{"formula": "Ca₂NI", "sg": "R3̄m", "case": "(112̄0) surface, slab thickness = 3.8 Å", "xc": "LDA", "ionisation energy [eV]": 3.54}
{"formula": "Ti₂Hf₂CN", "sg": "Cmmm", "case": "(010) surface, slab thickness = 3.8 Å", "xc": "SevenNet-l3i5 (machine-learned potential)", "surface energy per unit area [J m-2]": 1.82}
{"formula": "Cu₃PAs", "sg": "Pmm2", "xc": "GGA-PBE", "calculated bandgap energy [eV]": 0.00}
{"formula": "ZrBeSi", "sg": "P63/mmc", "case": "(11-20) surface, 9.3 Å film", "xc": "WC", "remark": "doubtful: it includes the strain energy of another functional's geometry", "surface energy per unit area [J m-2]": 2.52}
{"formula": "orthorhombic PtSi", "sg": "Pnma", "xc": "GGA-PBE", "remark": "doubtful: it includes the strain energy of another functional's geometry", "heat of formation [eV per atom]": -0.62, "lab value": "formation enthalpy -120 kJ/mol, or -0.62 eV/atom (298.15 K)"}
{"formula": "NbSe2", "sg": "R-3m", "case": "sheet, 4 layers", "xc": "LDA", "cleavage energy Ecl [J m-2]": 0.26}
{"formula": "copper iron selenide", "sg": "P4̄2m", "case": "neutral Fe-on-Cu antisite defect (FeCu) (10-fold site), supercell size: 32 atoms", "xc": "r²SCAN", "density of states N(E) averaged over approximately EF ± 0.4 eV [states/eV per atom]": 0.130, "spin polarisation near the Fermi level [%]": 9.15, "M_tot per cell [μB]": 2.997, "maximum site-projected spin moment [μB]": 3.242}
{"formula": "MnVN2", "sg": "R-3m", "case": "(11-20) surface, 5.8 Å film", "xc": "GGA-PBE", "density of states N(E) averaged over approximately EF ± 0.2 eV [states/eV per atom]": 0.658, "spin polarisation near the Fermi level [%]": -8.53}
{"formula": "InSb", "sg": "Cmcm", "xc": "rVV10", "density of states N(E) averaged over approximately EF ± 0.4 eV [states/eV per atom]": 0.413}
{"formula": "NiCoGeSi", "sg": "P2₁/m", "case": "(010) surface, slab thickness = 8.1 Å", "xc": "RPBE", "density of states N(E) averaged over approximately EF ± 0.2 eV [states/eV per atom]": 0.607}
{"formula": "SnPbI₆", "sg": "R3", "xc": "PBE+D3", "minimum optical phonon frequency ω_min at the Γ point (imaginary modes negative) [cm⁻¹]": 28.55}
{"formula": "zirconium triselenide", "case": "two-dimensional structure", "xc": "WC", "ionisation energy [eV]": 5.20}
{"formula": "Si₂Ge₅C", "sg": "P4̄2m", "xc": "PET-OMat-S (machine-learned potential)", "heat of formation [eV per atom]": 0.29}
{"formula": "lanthanum dialuminide", "sg": "I4₁/amd", "xc": "GGA-PBE", "unit cell dimension a [Å]": 5.763, "lattice constant c [Å]": 8.134, "mass density [g/cc]": 4.742, "average nearest-neighbor distance [Å]": 3.044, "mean bond length at the La site for 16-fold coordination [Å]": 3.414, "lab value": "LaAl2 (Fd-3m): density 4.74 g/cm³ (X-ray density)"}
{"formula": "MoNbSSe₃", "sg": "P3m1", "case": "P substitutional on S (PS), site fraction 1/4", "xc": "PBE+D3(BJ)", "density of states N(E) averaged over approximately EF ± 0.4 eV [states/eV per atom]": 0.389}
{"formula": "Ga₂InScO₆", "sg": "R3", "case": "Sn substitutional on Ga (SnGa) (site 2 of 2), doped with 25% tin", "xc": "GGA-PBE", "remark": "doubtful", "M_tot per cell [μB]": 0.085, "maximum site-projected spin moment [μB]": 0.029}
{"formula": "FePd", "sg": "P63/mmc", "case": "(10-10) surface, 4.6 Å film", "xc": "GGA-PBEsol", "total magnetic moment per atom [μB/atom]": 1.64}
{"formula": "NiPdSi₂", "sg": "Pmc2₁", "xc": "GGA-PBEsol", "unit cell dimension a [Å]": 3.348, "lattice constant b [Å]": 5.844, "lattice constant c [Å]": 5.383, "mass density [g/cc]": 6.977, "average nearest-neighbor distance [Å]": 2.327, "shortest interatomic contact [Å]": 2.302}
{"formula": "AlGa₃InSb₅", "sg": "Imm2", "case": "neutral Sb vacancy (VSb) (site 3 of 5), supercell size: 30 atoms", "xc": "GGA-PBE", "mean radial displacement of the defect's first coordination shell (positive outward) [Å]": -0.041, "largest displacement magnitude among host-lattice atoms [Å]": 0.902}
{"formula": "ZnMgGe₂O₆", "sg": "R3", "xc": "r2SCAN0", "calculated largest eigenvalue gap in the neighborhood of the Fermi level [eV]": 6.250, "calculated HOMO-LUMO gap [eV]": 6.250}
{"formula": "MoW₃GeSi₇", "sg": "Pmm2", "xc": "GGA-PBEsol", "density of states N(E) averaged over approximately EF ± 0.4 eV [states/eV per atom]": 0.148}
{"formula": "Ti₂N₂O", "sg": "Cmc2₁", "xc": "GGA-PBE", "Voigt–Reuss–Hill shear modulus [GPa]": 29.65, "Young's modulus (Voigt–Reuss–Hill average) [GPa]": 81.07}
{"formula": "WCoIr", "sg": "Imma", "xc": "PET-OMat-S (machine-learned potential)", "Voigt–Reuss–Hill shear modulus [GPa]": 133.8, "Young's modulus (Voigt–Reuss–Hill average) [GPa]": 347.1, "frequency of the highest optical mode at Γ in the computed cell [cm⁻¹]": 372.9, "Hill-averaged Poisson ratio": 0.297, "longitudinal wave speed cL in a polycrystal [km s⁻¹]": 5.153, "polycrystalline shear wave velocity [km s⁻¹]": 2.770}
{"formula": "NbVC₂", "sg": "R3̄m", "case": "neutral vanadium-on-Nb antisite defect, supercell size: 28 atoms", "xc": "GGA-PBE", "mean radial displacement of the defect's first coordination shell (positive outward) [Å]": -0.046, "largest displacement magnitude among host-lattice atoms [Å]": 0.065}
{"formula": "NiCo₂Si₆", "sg": "P3̄m1", "xc": "r²SCAN", "density of states N(E) averaged over approximately EF ± 0.4 eV [states/eV per atom]": 0.216}
{"formula": "tetragonal iron monotelluride", "sg": "P4/nmm", "case": "two-dimensional structure, 2 ML", "xc": "PBE+D3(BJ)", "total magnetic moment per atom [μB/atom]": 1.02}
{"formula": "dicalcium cuprate", "case": "film, in (001) orientation,, thickness ~12 Å, Sr replacing the outermost Ca atoms", "xc": "GGA-PBEsol", "remark": "doubtful", "density of states N(E) averaged over approximately EF ± 0.2 eV [states/eV per atom]": 0.119}
{"formula": "TiHfGe₂", "sg": "Amm2", "case": "Zr substitutional on Hf (ZrHf), doped with 25% zirconium", "xc": "GGA-PBEsol", "density of states N(E) averaged over approximately EF ± 0.4 eV [states/eV per atom]": 0.515}
{"formula": "scotlandite (lead(II) sulfite)", "case": "(010) surface, slab thickness = 8.0 Å", "xc": "r²SCAN", "surface energy per unit area [J m-2]": 0.49}
{"formula": "InGaAl2N4", "sg": "Pm", "case": "neutral Al-on-In antisite, 32-atom cell, from the pure elements", "xc": "PET-OMAD-S (machine-learned potential)", "energy of formation [eV]": -3.16}
{"formula": "α-GeTe", "sg": "R3m", "xc": "LDA", "mean atomic volume [Å^3/atom]": 25.4, "lab value": "GeTe (Fm-3m): volume 27.16 Å³/atom (diffraction)"}
{"formula": "magnesia", "case": "film, in (110) orientation,, thickness ~8 Å, Ni replacing the outermost Mg atoms", "xc": "LDA", "average nearest-neighbor distance [Å]": 1.849, "thickness excluding van der Waals radii [Å]": 6.148, "shortest interatomic distance between a substituted site and the remainder of the film [Å]": 1.738}